According to DFT (PBEsol), tetragonal SrAl₄ in #139 has a formation energy per atom of -0.22 eV atom⁻¹.
At the DFT (PBEsol) level, hexagonal Ni₃PdIn₂ in #187 shows an intrinsic resistivity at 300 K of 50.3 micro-ohm cm.
Measurements on Ti3Al (P63/mmc) find a volume of 16.72 Å³/atom (300 K, diffraction). According to PET-OMAD-S (machine-learned potential), L12 trititanium aluminide has a V/N of 16.1 Å3/atom.
In experiments on AlN (P63mc), the band gap is 6.1 eV (wurtzite, single crystal, 1.7 K, optical reflectance plus estimated exciton binding energy). According to HSE06@PBE, w-aluminium nitride has a computed Eg^dir of 5.539 eV.